DFT results

Task: estimate the r²SCAN result for Ge<sub>23</sub>N<sub>32</sub>Ti (11-20) (R-3m).
Answer: surface energy γ 2.21 J/m²

Q: What does a hybrid's calculation of manganese's light (HSE06 ΔSCF on r²SCAN+U's structure, scaled to measurement) give for B<sub>2</sub>MgO<sub>5</sub>Rb<sub>2</sub> (C2)?
A: The Mn²⁺ photoluminescence (PL) energy is 2.07 eV.

Q: What does HSE give for B<sub>4</sub>CN<sub>3</sub>Rb (P6<sub>3</sub>/mmc)?
A: The calculated minimum vertical gap between the valence and conduction bands is 2.31 eV and the calculated band gap with SOC is 2.31 eV.

Task: estimate the r²SCAN result for COTi<sub>2</sub> (I4<sub>1</sub>/amd).
Answer: V/N 10.0 Å³/atom

Task: estimate the r²SCAN result for TiHg2 (P63/mmc).
Answer: largest local moment 1.16 μ_B, saturation magnetisation μ_0M_s 0.00 T, magnitude of the spin polarisation of the Fermi-level density of states 0.00 % and E(lowest non-FM order) − E(FM) -16 meV per magnetic atom

Q: What does r²SCAN+rVV10 give for the (001) surface of Sr5Ir4As4Cl2F4 (I4/mmm)?
A: The surface energy γ is 0.33 J/m².

Q: What does r²SCAN give for B<sub>6</sub>LuTa<sub>2</sub> (11-23) (R-3m)?
A: The vacuum work function is 4.15 eV.

Q: What does r²SCAN give for AgNiO<sub>2</sub> (P2<sub>1</sub>/m)?
A: The V/N is 11.5 Å³/atom.
Experiment gives AgNiO2 (R-3m) a volume of 11.45 Å³/atom (diffraction).